Relaxed structures from a DFT study of Br on O's site in Nb2O5 (C2/c)

They can include metastable forms and reference structures, such as a clean host or a free molecule. Learned potentials proposed many of the starting structures, and made any amorphous part.

A periodic cell (BrNb48O119, charge +4, atomic moments summing to 0.9 μB), relaxed in r2SCAN:
168
Lattice="-12.7944 0 -0.0595 -3.5454 7.3394 -10.813 -3.5454 -7.3394 -10.813" pbc="T T T"
O -17.425 -0.359 -20.936
Nb -18.021 1.175 -19.94
O -10.193 -0.363 -19.677
O -12.731 0.3 -19.193
O -15.615 -0.234 -18.74
O -11.726 -2.064 -18.277
O -18.095 0.355 -18.192
Nb -9.901 -1.206 -17.607
O -8.117 -0.437 -17.643
Nb -12.677 1.253 -17.646
Nb -6.396 -1.289 -17.5
Nb -16.164 1.274 -17.453
O -14.45 2.049 -17.534
O -10.935 0.37 -16.967
O -17.326 2.767 -16.982
O -17.343 -2.082 -16.933
O -13.49 -0.277 -16.512
O -7.127 -2.756 -16.418
O -7.07 2.15 -16.416
O -9.923 -2.158 -16.061
O -9.92 2.737 -16.078
O -16.243 0.278 -15.951
O -12.455 -2.774 -15.562
O -12.422 2.07 -15.582
O -6.026 -0.379 -15.519
Nb -13.497 -1.218 -14.958
Nb -13.457 3.581 -14.961
O -8.911 -4.445 -14.882
Nb -10.704 -3.69 -14.877
O -15.25 -2.014 -14.884
Nb -17.041 -1.292 -14.883
O -8.845 0.426 -14.917
Nb -10.598 1.195 -14.94
Nb -7.056 1.161 -14.888
O -15.27 2.897 -14.945
Nb -17.052 3.611 -14.942
Nb -7.14 -3.758 -14.849
O -11.662 -0.341 -14.27
O -11.695 4.526 -14.256
O -5.321 -2.817 -14.193
O -5.276 2.075 -14.212
O -14.19 0.313 -13.787
O -14.196 5.152 -13.802
O -7.819 -2.154 -13.732
O -7.825 2.689 -13.731
O -14.242 -4.63 -13.639
O -17.167 -5.138 -13.47
O -10.657 -2.686 -13.355
O -10.622 2.153 -13.374
O -17.06 4.586 -13.392
O -17.052 -0.313 -13.346
O -13.16 -2.014 -12.897
O -13.172 2.818 -12.886
O -6.848 5.213 -12.864
O -6.844 -4.537 -12.836
O -6.763 0.367 -12.838
Nb -7.868 -6.121 -12.276
Nb -11.315 -1.051 -12.289
Nb -11.41 -6.077 -12.176
O -9.627 -5.363 -12.218
Nb -5.013 -3.568 -12.215
Nb -14.142 -3.485 -12.22
O -16.01 -2.936 -12.21
Nb -7.785 -1.165 -12.206
O -9.56 -0.363 -12.215
Nb -14.207 1.278 -12.236
Nb -4.963 1.271 -12.164
O -15.984 2.011 -12.236
Nb -11.347 3.649 -12.226
Nb -7.859 3.605 -12.164
O -9.593 4.441 -12.2
Nb -14.07 6.008 -12.233
Nb -5.182 6.006 -12.207
O -12.391 0.393 -11.57
O -12.422 -4.503 -11.522
O -6.011 -2.064 -11.519
O -6 2.808 -11.515
O -12.369 5.246 -11.529
Br -15.979 -6.268 -11.374
O -14.922 -0.275 -11.087
O -14.92 4.598 -11.059
O -8.54 -2.677 -11.034
O -8.552 2.138 -11.012
O -8.473 7.053 -11.048
O -14.885 -4.897 -10.744
O -4.995 -4.616 -10.652
O -11.295 -2.061 -10.698
O -11.357 2.72 -10.667
O -11.387 -7.069 -10.64
O -4.967 0.3 -10.612
O -5 5.188 -10.604
O -13.855 -2.75 -10.184
O -13.89 2.095 -10.179
O -7.633 -5.216 -10.124
O -7.497 -0.353 -10.122
O -7.49 4.508 -10.144
Nb -11.986 -3.492 -9.601
Nb -6.038 -5.978 -9.548
O -10.297 -4.405 -9.506
O -3.909 -1.993 -9.471
Nb -14.948 -1.213 -9.523
Nb -5.682 -1.216 -9.452
O -10.317 0.449 -9.48
Nb -12.104 1.19 -9.49
Nb -8.539 1.156 -9.45
O -3.893 2.912 -9.459
Nb -14.904 3.628 -9.507
Nb -5.695 3.589 -9.457
O -10.265 5.337 -9.474
Nb -8.476 6.052 -9.504
Nb -8.602 -3.494 -9.411
Nb -12.026 6.066 -9.448
O -12.94 -5.198 -8.78
O -6.714 -2.79 -8.828
O -13.129 -0.348 -8.848
O -6.722 2.075 -8.804
O -13.09 4.553 -8.849
O -2.96 -4.822 -8.272
O -9.288 -2.06 -8.311
O -2.852 0.302 -8.324
O -9.239 2.729 -8.313
O -2.808 5.221 -8.31
O -5.705 -5.179 -7.963
O -12.043 -2.676 -7.976
O -12.082 2.178 -7.964
O -5.695 -0.277 -7.899
O -5.669 4.595 -7.93
O -8.189 -4.487 -7.463
O -14.603 -2.153 -7.515
O -14.61 2.832 -7.48
O -8.228 0.387 -7.413
Nb -2.845 -3.684 -6.795
Nb -6.415 -3.573 -6.778
O -4.591 -2.923 -6.807
Nb -12.847 -1.19 -6.81
O -11.058 -0.418 -6.763
Nb -2.86 1.302 -6.786
O -4.637 2.017 -6.775
Nb -12.781 3.708 -6.793
Nb -9.219 3.734 -6.796
O -11.009 4.458 -6.792
Nb -9.286 -1.095 -6.695
Nb -6.42 1.278 -6.742
O -13.865 0.359 -6.169
O -7.43 -2.062 -6.121
O -7.444 2.823 -6.105
O -9.94 -2.722 -5.651
O -3.588 -0.299 -5.681
O -9.972 2.211 -5.586
O -12.822 -2.162 -5.273
O -12.812 2.706 -5.28
O -6.424 0.298 -5.208
O -2.532 -2.847 -4.779
O -8.954 -0.342 -4.733
O -2.578 2.076 -4.749
Nb -3.556 -1.293 -4.168
Nb -13.562 1.148 -4.154
O -5.352 -2.002 -4.103
Nb -7.12 -1.261 -4.061
O -11.763 0.479 -4.058
Nb -9.98 1.222 -4.061
O -1.801 -0.392 -3.442
O -8.18 2.111 -3.39
O -4.311 0.261 -2.988
O -7.161 -0.279 -2.521
O -9.692 0.35 -2.005
O -12.486 -0.639 -1.473
O -2.429 0.363 -0.727

A periodic cell (BrNb48O119, charge +7), relaxed in r2SCAN with forces of up to 0.16 eV/Å left:
168
Lattice="-12.7944 0 -0.0595 -3.5454 7.3394 -10.813 -3.5454 -7.3394 -10.813" pbc="T T T"
O -17.624 -0.291 -20.966
O -7.405 0.639 -20.255
Nb -18.374 1.167 -19.814
O -10.254 -0.388 -19.656
O -12.77 0.277 -19.204
O -15.718 -0.271 -18.779
O -11.754 -2.113 -18.287
O -18.224 0.333 -18.179
O -8.151 -0.524 -17.655
Nb -9.979 -1.251 -17.615
Nb -12.706 1.24 -17.648
O -14.493 2.012 -17.556
Nb -16.225 1.286 -17.511
Nb -6.495 -1.316 -17.208
O -17.383 -2.112 -17.002
O -10.958 0.328 -16.953
O -17.365 2.773 -16.962
O -13.501 -0.32 -16.557
O -7.168 -2.873 -16.439
O -7.09 2.135 -16.44
O -9.936 -2.21 -16.07
O -9.959 2.714 -16.055
O -16.345 0.229 -16.039
O -12.452 -2.835 -15.581
O -12.456 2.035 -15.582
O -6.129 -0.43 -15.528
Nb -13.469 -1.258 -15.009
O -8.904 -4.507 -14.869
Nb -10.702 -3.72 -14.892
O -15.237 -2.054 -14.89
Nb -17.003 -1.339 -14.882
O -8.859 0.433 -14.896
Nb -10.631 1.164 -14.92
O -15.296 2.839 -14.928
Nb -13.495 3.539 -14.948
Nb -17.05 3.597 -14.905
Nb -7.143 -3.858 -14.762
Nb -7.116 1.267 -14.841
O -11.667 -0.388 -14.265
O -5.282 -2.861 -14.225
O -5.293 2.044 -14.214
O -11.755 4.504 -14.214
O -14.212 0.272 -13.865
O -7.801 -2.195 -13.77
O -14.275 5.117 -13.784
O -14.238 -4.659 -13.675
O -7.845 2.74 -13.717
O -17.079 -5.237 -13.385
O -10.663 -2.743 -13.358
O -17.051 -0.341 -13.365
O -10.662 2.135 -13.35
O -17.075 4.542 -13.33
O -13.17 -2.028 -12.954
O -13.21 2.767 -12.875
O -6.809 -4.586 -12.847
O -6.773 0.348 -12.843
O -6.802 5.224 -12.838
Nb -14.081 -3.479 -12.269
Nb -14.212 1.178 -12.295
Nb -14.088 6.118 -12.316
Nb -11.388 -6.091 -12.198
Nb -7.847 -6.145 -12.166
O -9.622 -5.379 -12.168
Nb -4.953 -3.667 -12.174
Nb -7.738 -1.228 -12.221
Nb -11.288 -1.132 -12.246
O -9.537 -0.45 -12.168
Nb -4.971 1.234 -12.159
O -15.976 1.936 -12.227
Nb -11.393 3.612 -12.212
O -15.944 -3.044 -12.142
Nb -7.864 3.632 -12.103
O -9.62 4.402 -12.139
O -12.383 0.347 -11.566
O -12.586 -4.647 -11.501
O -5.995 -2.118 -11.534
O -5.978 2.82 -11.498
O -12.529 5.189 -11.509
O -8.534 -2.75 -11.058
O -14.902 -0.374 -11.112
O -8.512 2.117 -10.999
O -8.544 7.003 -11.046
O -15.104 4.622 -10.858
O -11.498 -7.115 -10.671
O -11.443 -2.202 -10.736
O -11.406 2.677 -10.653
O -4.995 -4.638 -10.64
O -4.99 0.262 -10.619
O -4.858 5.255 -10.494
O -7.512 -5.285 -10.162
O -13.977 -2.933 -10.202
O -13.919 1.974 -10.226
O -7.496 -0.411 -10.141
O -7.435 4.52 -10.148
Br -3.302 5.86 -10.033
O -10.325 -4.458 -9.527
Nb -12.061 -3.664 -9.525
Nb -8.536 -3.69 -9.507
O -3.907 -2.003 -9.456
Nb -14.923 -1.298 -9.543
Nb -5.69 -1.294 -9.458
O -10.312 0.346 -9.489
Nb -12.061 1.09 -9.51
Nb -8.535 1.064 -9.47
O -3.911 2.849 -9.483
O -10.352 5.348 -9.468
Nb -12.116 6.057 -9.488
Nb -8.533 6.057 -9.48
Nb -5.772 -6.108 -9.449
Nb -5.78 3.479 -9.442
Nb -14.881 3.222 -9.25
O -13.127 -0.408 -8.877
O -13.101 -5.254 -8.797
O -6.729 -2.836 -8.829
O -6.734 1.99 -8.792
O -13.221 4.505 -8.83
O -2.861 -4.495 -8.365
O -9.248 2.683 -8.365
O -3.026 5.152 -8.429
O -9.272 -2.188 -8.346
O -2.838 0.294 -8.334
O -12.098 -2.729 -7.97
O -12.176 2.164 -8.011
O -5.72 4.533 -7.952
O -5.706 -5.176 -7.909
O -5.704 -0.338 -7.9
O -8.198 -4.537 -7.461
O -14.624 -2.08 -7.458
O -8.237 0.327 -7.444
O -14.701 2.792 -7.399
Nb -12.715 3.76 -6.863
Nb -6.435 -3.607 -6.759
Nb -12.819 -1.211 -6.778
Nb -9.285 -1.223 -6.794
O -11.053 -0.459 -6.804
O -4.653 1.938 -6.763
Nb -9.183 3.633 -6.823
O -10.988 4.455 -6.812
Nb -2.852 -3.588 -6.725
O -4.626 -2.903 -6.744
Nb -2.933 1.08 -6.687
Nb -6.423 1.171 -6.729
O -13.848 0.351 -6.154
O -7.47 -2.092 -6.11
O -7.453 2.756 -6.128
O -10.009 2.173 -5.654
O -9.973 -2.754 -5.63
O -3.647 -0.394 -5.62
O -12.771 2.766 -5.278
O -12.83 -2.192 -5.241
O -6.403 0.243 -5.169
O -2.57 -2.845 -4.696
O -8.963 -0.358 -4.74
O -2.567 2.018 -4.713
Nb -13.452 1.299 -4.212
O -5.449 -2.088 -4.077
Nb -3.724 -1.393 -4.059
Nb -7.249 -1.267 -4.059
O -11.751 0.415 -4.087
Nb -9.991 1.221 -4.103
O -1.728 -0.383 -3.468
O -8.171 2.071 -3.392
O -4.266 0.204 -2.902
O -7.182 -0.317 -2.494
O -9.681 0.339 -2.095
Nb -1.568 -1.082 -1.729
O -12.487 -0.639 -1.274
O -2.451 0.307 -0.717

A periodic cell (BrNb20O49, charge +7), relaxed in r2SCAN with forces of up to 0.31 eV/Å left:
70
Lattice="6.3972 -7.3394 0.0298 -7.8231 -2.4465 5.3619 -4.9713 -7.3394 -5.4214" pbc="T T T"
Nb -1.11 -13.327 -4.26
Nb -3.636 -10.803 -4.083
O -1.722 -10.222 -3.48
O -1.685 -15.028 -3.334
O -4.298 -9.339 -3.03
O 2.157 -11.883 -2.743
O -0.906 -7.623 -2.585
O -0.555 -12.581 -2.547
O -7.106 -10.121 -2.532
Br -4.907 -5.945 -2.167
O -3.181 -11.822 -2.083
O 3.181 -9.336 -2.036
O -9.734 -9.358 -1.892
O -3.423 -6.906 -1.926
Nb -7.607 -8.586 -1.568
Nb -1.34 -11.022 -1.466
Nb -4.288 -13.276 -1.407
O -6.06 -12.574 -1.401
O 0.406 -10.201 -1.395
Nb 2.015 -6.234 -1.402
Nb -1.445 -6.082 -1.381
O 0.323 -5.376 -1.387
O -5.904 -7.777 -1.338
Nb -4.163 -8.849 -1.227
Nb 2.225 -10.598 -1.053
O -8.853 -11.951 -0.804
O -2.522 -14.41 -0.692
O -2.379 -9.448 -0.747
O -2.504 -4.51 -0.666
O 3.956 -6.949 -0.612
O -5.069 -5.334 -0.558
O 1.38 -2.848 -0.374
O -5.096 -14.866 -0.342
O -5.11 -10.189 -0.316
O 1.465 -7.725 -0.195
O -1.367 -11.949 0.107
O -8.026 -9.423 0.121
O -1.438 -7.076 0.131
O -7.758 -14.469 0.207
Nb -10.084 -8.506 0.238
O -1.456 -2.181 0.182
O -3.901 -12.57 0.628
O -10.409 -10.345 0.559
O -3.943 -7.78 0.617
O 2.273 -5.241 0.678
O -3.995 -2.84 0.782
O -6.738 -11.814 1.292
Nb -8.526 -11.097 1.259
Nb -4.969 -11.116 1.339
O -6.71 -6.892 1.258
Nb -8.443 -6.005 1.309
Nb -2.088 -3.845 1.297
O -0.335 -9.372 1.379
Nb -2.107 -8.623 1.364
O -0.321 -4.471 1.396
Nb 1.339 -8.505 1.496
Nb -4.929 -6.372 1.525
O -9.497 -7.629 1.879
O -3.181 -10.124 1.984
O -3.145 -5.327 1.967
O -5.637 -4.597 2.233
O -5.78 -9.531 2.374
O 0.694 -6.97 2.461
O -2.129 -7.622 2.889
O -8.495 -5.127 2.885
O -4.698 -7.06 3.329
Nb -5.658 -3.81 3.887
Nb -2.741 -10.925 4.073
O -0.999 -10.247 4.095
Nb -2.763 -6.126 4.059

A periodic cell (BrNb48O119, charge +7), relaxed in r2SCAN with forces of up to 0.14 eV/Å left:
168
Lattice="-12.7944 0 -0.0595 -3.5454 7.3394 -10.813 -3.5454 -7.3394 -10.813" pbc="T T T"
O -10.212 -0.34 -19.666
O -12.77 0.285 -19.184
O -15.834 -0.243 -18.831
O -11.733 -2.07 -18.294
Br -7.05 1.304 -18.32
O -18.386 0.376 -18.186
Nb -9.934 -1.188 -17.621
O -8.076 -0.513 -17.569
Nb -12.748 1.233 -17.641
Nb -16.296 1.294 -17.623
O -14.547 1.995 -17.577
Nb -6.387 -1.619 -17.451
O -17.347 -2.115 -16.964
O -10.941 0.365 -16.997
O -17.42 2.823 -16.978
O -7.204 1.97 -16.739
O -13.477 -0.286 -16.509
O -7.212 -2.94 -16.417
O -9.932 -2.165 -16.068
O -16.384 0.269 -16.129
O -9.921 2.742 -16.109
O -12.461 -2.802 -15.562
O -12.422 2.083 -15.602
O -6.108 -0.438 -15.539
O -8.839 0.474 -14.97
Nb -13.444 3.632 -14.97
Nb -10.681 -3.649 -14.909
O -15.257 -1.981 -14.91
Nb -17.049 -1.3 -14.905
Nb -13.487 -1.234 -14.948
Nb -10.659 1.223 -14.924
O -15.24 2.888 -14.925
Nb -16.997 3.585 -14.917
O -8.91 -4.47 -14.827
Nb -7.123 -3.845 -14.735
Nb -7.063 0.993 -14.671
O -11.653 -0.345 -14.276
O -5.293 2.065 -14.268
O -11.667 4.534 -14.286
O -5.302 -2.828 -14.194
O -14.194 5.194 -13.856
O -14.219 -4.543 -13.755
O -14.175 0.327 -13.817
O -7.793 2.736 -13.844
O -7.811 -2.189 -13.718
O -17.064 -5.165 -13.359
O -10.657 -2.707 -13.361
O -17.074 -0.255 -13.411
O -10.64 2.175 -13.381
O -17.067 4.601 -13.395
O -13.159 -2.028 -12.891
O -6.809 0.336 -12.866
O -13.149 2.846 -12.899
O -6.795 -4.57 -12.788
O -6.809 5.273 -12.849
Nb -11.233 -6.132 -12.347
Nb -14.254 -3.488 -12.253
O -16.035 -2.792 -12.255
Nb -11.343 -1.09 -12.271
Nb -14.164 1.304 -12.278
Nb -7.796 3.673 -12.266
Nb -7.846 -6.147 -12.207
O -9.559 -0.424 -12.235
Nb -4.911 1.29 -12.168
O -15.962 2.033 -12.241
Nb -11.353 3.716 -12.195
O -9.569 4.428 -12.22
Nb -14.276 6.013 -12.244
Nb -4.986 6.118 -12.173
O -9.576 -5.278 -12.146
Nb -4.949 -3.646 -12.129
Nb -7.832 -1.302 -12.125
O -12.382 0.403 -11.576
O -5.998 2.806 -11.562
O -12.492 -4.592 -11.492
O -6.013 -2.135 -11.497
O -12.401 5.272 -11.547
O -15.054 -5.074 -11.126
O -14.93 -0.243 -11.147
O -8.504 2.161 -11.069
O -14.939 4.509 -11.122
O -8.584 -2.735 -11.013
O -8.542 7.066 -11.044
O -11.328 -2.094 -10.698
O -4.966 0.28 -10.651
O -11.35 2.748 -10.659
O -11.617 -6.925 -10.637
O -4.904 -4.702 -10.6
O -4.976 5.188 -10.616
Nb -13.642 -6.033 -10.503
O -13.888 -2.741 -10.204
O -13.876 2.062 -10.183
O -7.502 4.524 -10.168
O -14.026 6.825 -10.165
O -7.671 -5.197 -10.128
O -7.484 -0.363 -10.147
Nb -6.098 -5.976 -9.605
Nb -14.937 -1.161 -9.59
Nb -12.056 -3.462 -9.504
O -3.888 -1.969 -9.481
Nb -5.674 -1.231 -9.465
O -10.285 0.458 -9.519
Nb -12.059 1.173 -9.527
Nb -8.498 1.2 -9.523
O -3.928 2.859 -9.492
Nb -14.943 3.55 -9.547
Nb -5.705 3.613 -9.487
O -10.321 5.386 -9.527
Nb -12.137 5.99 -9.51
Nb -8.518 6.021 -9.504
O -10.346 -4.375 -9.435
Nb -8.665 -3.483 -9.319
O -13.063 -5.141 -8.875
O -13.105 4.481 -8.857
O -6.713 -2.804 -8.821
O -13.09 -0.348 -8.848
O -6.715 2.084 -8.814
O -9.29 -2.017 -8.287
O -2.836 0.331 -8.339
O -9.234 2.732 -8.336
O -2.844 5.121 -8.35
O -2.842 -4.628 -8.176
O -5.582 -5.208 -7.956
O -12.054 2.133 -7.95
O -5.674 4.612 -7.954
O -12.054 -2.636 -7.898
O -5.684 -0.275 -7.916
O -8.17 -4.514 -7.485
O -14.6 -1.983 -7.531
O -14.605 2.809 -7.474
O -8.203 0.397 -7.424
Nb -6.405 -3.592 -6.808
O -4.57 -2.911 -6.804
Nb -12.75 -1.083 -6.771
Nb -6.387 1.275 -6.757
Nb -2.826 1.275 -6.774
Nb -12.725 3.624 -6.824
Nb -9.202 3.707 -6.805
O -10.997 4.445 -6.807
Nb -9.229 -1.032 -6.659
O -10.997 -0.332 -6.712
O -4.609 1.985 -6.739
Nb -2.733 -3.29 -6.567
O -7.402 -2.058 -6.105
O -13.826 0.397 -6.145
O -7.436 2.81 -6.109
O -9.93 -2.715 -5.682
O -3.51 -0.362 -5.65
O -9.965 2.179 -5.601
O -12.896 -2.158 -5.291
O -6.406 0.288 -5.209
O -12.796 2.723 -5.241
O -2.603 -2.881 -4.682
O -8.924 -0.327 -4.694
O -2.547 2.04 -4.683
O -5.323 -1.999 -4.067
Nb -7.083 -1.307 -4.127
O -11.736 0.446 -4.068
Nb -13.504 1.194 -4.082
Nb -3.555 -1.18 -4.028
Nb -9.99 1.256 -4.049
O -1.778 -0.355 -3.39
O -8.152 2.074 -3.336
O -4.359 0.338 -3.002
O -7.124 -0.339 -2.475
O -9.786 0.436 -1.807
O -12.478 -0.48 -1.384
O -2.481 0.394 -0.664

A periodic cell (BrNb20O49, charge +7), relaxed in r2SCAN with forces of up to 0.23 eV/Å left:
70
Lattice="6.3972 -7.3394 0.0298 -7.8231 -2.4465 5.3619 -4.9713 -7.3394 -5.4214" pbc="T T T"
Nb -1.008 -13.182 -4.15
Nb -3.627 -10.942 -4.074
Br -6 -8.63 -3.609
O -1.496 -15.052 -3.497
O -1.819 -10.111 -3.416
O -4.402 -9.286 -3.074
O 2.001 -12.121 -2.918
O -6.892 -9.879 -2.793
O -0.771 -12.516 -2.478
O -0.66 -7.657 -2.525
O -3.269 -11.763 -2.055
O 3.19 -9.474 -2.053
O -3.198 -6.97 -2.054
O -5.996 -7.86 -1.638
O 0.352 -10.215 -1.451
Nb 2.164 -6.12 -1.467
Nb -4.232 -13.362 -1.432
O -6.026 -12.682 -1.408
Nb 2.083 -10.988 -1.446
Nb -1.442 -10.913 -1.4
Nb -1.26 -6.188 -1.421
O 0.421 -5.321 -1.407
Nb -7.928 -8.46 -1.276
Nb -4.135 -8.331 -1.061
O -2.361 -4.537 -0.822
O -2.387 -14.226 -0.673
O -8.845 -11.896 -0.714
O -2.439 -9.344 -0.733
O 3.992 -6.975 -0.649
O -4.886 -14.936 -0.26
O -4.968 -10.055 -0.324
O 1.485 -7.612 -0.229
O -4.854 -5.116 -0.152
O 1.417 -2.689 -0.216
O -7.64 -14.511 0.204
O -1.35 -11.793 0.226
O -7.783 -9.489 0.19
O -1.369 -6.971 0.243
O -1.263 -2.101 0.294
O -3.893 -12.566 0.637
O -10.347 -10.116 0.618
O -3.829 -2.803 0.592
O -3.933 -7.645 0.709
O 2.335 -5.203 0.655
Nb -2.249 -4.017 1.025
O -6.773 -11.857 1.221
Nb -5.028 -11.066 1.192
O -6.743 -6.877 1.221
Nb -8.526 -11.1 1.257
Nb 1.506 -8.608 1.293
Nb -11.02 -8.388 1.316
Nb -8.439 -5.917 1.278
O -0.265 -9.322 1.354
Nb -1.988 -8.506 1.357
Nb -5.062 -6.04 1.431
O -0.402 -4.388 1.355
O -9.428 -7.638 1.934
O -3.113 -10.107 1.954
O -3.126 -5.261 2.103
O -5.651 -9.547 2.374
O 0.942 -7.053 2.484
O -5.702 -4.546 2.506
O -2.056 -7.611 2.916
O -8.475 -5.171 2.941
O -4.607 -6.994 3.365
O -4.509 -2.088 3.353
Nb -2.906 -10.828 3.745
O -1.114 -10.217 4.122
Nb -2.809 -6.076 4.084
Nb -5.708 -3.553 4.076

A periodic cell (BrNb20O49, charge +7), relaxed in r2SCAN with forces of up to 0.73 eV/Å left:
70
Lattice="6.3972 -7.3394 0.0298 -7.8231 -2.4465 5.3619 -4.9713 -7.3394 -5.4214" pbc="T T T"
Br -4.776 -8.622 -4.653
Nb -0.982 -13.331 -4.115
Nb -3.176 -5.873 -3.927
Nb -3.634 -11.301 -3.713
O -1.669 -15.025 -3.434
O -1.863 -10.111 -3.356
O -4.474 -9.44 -3.057
O 1.993 -12.056 -2.906
O -0.837 -12.444 -2.547
O -7.147 -10.068 -2.524
O -0.752 -7.562 -2.518
O -3.276 -6.954 -2.105
O 3.155 -9.458 -2.037
O -3.341 -11.808 -1.92
O -6.005 -7.726 -1.488
Nb 2.141 -6.136 -1.499
Nb -1.35 -10.779 -1.41
O 0.417 -10.152 -1.355
Nb -7.799 -8.482 -1.384
Nb -4.313 -13.58 -1.301
O -6.059 -12.708 -1.333
Nb 2.132 -11.067 -1.317
Nb -1.298 -6.003 -1.307
O 0.421 -5.272 -1.338
Nb -4.25 -8.349 -1.173
O -2.432 -14.268 -0.701
O -9.002 -11.936 -0.709
O -2.439 -9.334 -0.723
O 3.929 -6.984 -0.715
O -2.416 -4.491 -0.733
O -5.016 -10.077 -0.381
O -5.015 -15.069 -0.25
O 1.433 -7.59 -0.259
O -4.951 -5.141 -0.164
O -7.96 -9.504 0.125
O 1.185 -2.541 0.065
O -7.676 -14.572 0.17
O -1.344 -11.795 0.171
O -1.372 -6.985 0.243
O -1.329 -1.973 0.326
O -3.963 -7.675 0.642
O 2.384 -5.197 0.627
O -3.867 -2.761 0.616
O -3.956 -12.609 0.681
O -10.504 -10.132 0.682
Nb -5.106 -11.083 1.134
O -6.86 -11.816 1.221
Nb -8.405 -5.889 1.196
Nb -8.603 -11.025 1.324
Nb -2.015 -8.505 1.308
Nb 1.473 -8.533 1.291
O -6.752 -6.908 1.266
O -0.415 -4.424 1.333
O -0.302 -9.314 1.408
Nb -5.03 -6.138 1.409
Nb -2.281 -3.756 1.406
O -3.149 -10.117 1.901
O -9.407 -7.594 1.977
O -3.191 -5.271 2.086
O -5.688 -9.552 2.325
O 0.785 -6.968 2.449
O -5.768 -4.591 2.484
O -2.126 -7.617 2.897
O -8.479 -5.142 2.874
O -4.65 -7 3.349
O -4.652 -2.021 3.311
Nb -3.055 -10.888 3.645
Nb -5.544 -3.551 3.951
Nb -2.825 -6.135 4.086
O -7.528 -3.02 4.273
